orthorhombic NiIr3Ge2Si2 (Fmm2) | RPBE | density of states within about 0.4 eV of the Fermi level 0.483 states/eV per atom
rhombohedral PdIr (10-11) surface (R-3m), 9.4 Å film | r²SCAN | work function 5.1 eV
monoclinic ZrTiSiGe (010) surface (P21/m), 3.7 Å film | GGA-PBEsol | density of states within about 0.2 eV of the Fermi level 1.049 states/eV per atom
cubic Y4PS3 (Pm-3m) | AM05 (remark: doubtful: it includes the strain energy of another functional's geometry) | energy of mixing from YS and YP in the Fm-3m structure -43.57 meV/atom
orthorhombic CoNiSi2 (010) surface (Pmc21), 23.0 Å film | r²SCAN | density of states within about 0.2 eV of the Fermi level 0.341 states/eV per atom
cubic Co23B6 (Fm-3m), point defect B_i⁰, 29-atom cell | GGA-PBE | density of states within about 0.4 eV of the Fermi level 1.060 states/eV per atom | spin polarisation near the Fermi level -57.39 % | net spin moment of the cell 27.49 μB | largest spin moment on one atom 1.980 μB
LiCrO2 (C2/m) | GGA-PBE | largest spin moment on one atom 2.292 μB; vs expt.: LiCrO2 (R-3m): ordered moment 2.68 μB (for Cr, neutron diffraction)
CsCl-type LiHg (Pm-3m) | GGA-PBEsol | density of states within about 0.4 eV of the Fermi level 0.307 states/eV per atom
Mn2NiPtCl8, two-dimensional crystal | HSE (remark: not the ground state) | magnetic moment 1.0 μB per atom
rhombohedral Ga2TeSe (R3m), point defect Cl_Se, under -0.5% of biaxial strain in the (0001) plane (on the ordered crystal's own axes), 1 in 7 | PBE+D3(BJ) | lattice constant a 3.919 Å | lattice constant c 24.36 Å | mean distance from the doped site to its 3 nearest neighbours 2.615 Å | change in volume per atom -0.065 %
In2AlPAs2 (Cm), (010) surface, 8.4 Å film | GGA-PBE | mean distance to the nearest neighbour 2.471 Å | distance between the film's outermost nuclei 6.969 Å | shortest distance between two atoms 2.336 Å
Si, (001) film, about 10 Å thick, with In for the outermost Si | LDA (remark: doubtful) | density of states within about 0.2 eV of the Fermi level 0.413 states/eV per atom
Mo2SSe3 (P2/m), sheet, 1 layer | HSE06@PBE | calculated smallest direct gap 2.137 eV
MgHg3Ge2Se8 (C2) | PET-OMat-S (machine-learned potential) | volume 28 Å³ per atom
GeSb2SeTe3, point defect Bi_Te (next to 3 Ge) in a sheet, 1 in 12 | GGA-PBEsol (remark: doubtful) | net spin moment of the cell 0.287 μB | largest spin moment on one atom 0.023 μB
MoReS4 (Cm), sheet, 2 layers | PBE+D3(BJ) | density of states within about 0.2 eV of the Fermi level 0.463 states/eV per atom